We ran PBE+U on Co3Li4O8Sc [R-3m] and found that its V/N is 9 Å³ per atom.
We ran PET-MAD-S 1.6 (machine-learned potential) on AgMo4 [Fmmm] and found that its B0 is 174 GPa.
When CuIr [P-6m2] (fixed CoCu cell) is calculated with PBEsol, the density of states N(E) averaged over approximately EF ± 0.2 eV is 0.863 states/eV per atom, the Fermi-surface average of vF is 3.971 10⁵ m/s, the direction-averaged ωp is 7.608 eV, the Drude ħω_p (ab-plane component) is 8.381 eV, the intraband plasma frequency ωp (E ∥ c) is 5.759 eV and the orientation-averaged ρλ product is 5.419 10⁻¹⁶ Ω m².
When NbWSe4 [P-6m2] is calculated with PBE+D3(BJ), the density of states N(E) averaged over approximately EF ± 0.2 eV is 0.463 states/eV per atom.
We ran PBE on an ultrathin sheet of ordered Hf0.5Ti0.5AsBr (biaxial strain ε∥ = +1%) and found that its strain energy is 1.270 meV per atom and its average in-plane stress (tensile positive) is 0.615 N/m.
When CuS2Y [I-42d] is calculated with PBE, the V/N is 23 Å³ per atom. Measurements on CuS2Y (Pnma) find a volume of 21.06 Å³/atom (diffraction).
We ran PBEsol on MnO6Sr2Ti [P4/mmm] (-1% strain applied along the [100] axis) (remark: not the ground state) and found that its maximum spin magnetic moment on a single atom is 2.683 Bohr magnetons, its strain energy is 1.024 meV per atom and its σ (uniaxial, tension positive) is -3.004 GPa.
When ordered SnS1.25Se0.75 [Cm] (ordering with Cm symmetry, 54% of pairs unlike) is calculated with PBE+D3 (remark: doubtful: it includes the strain energy of another functional's geometry), the formation energy per atom is -0.4 eV per atom.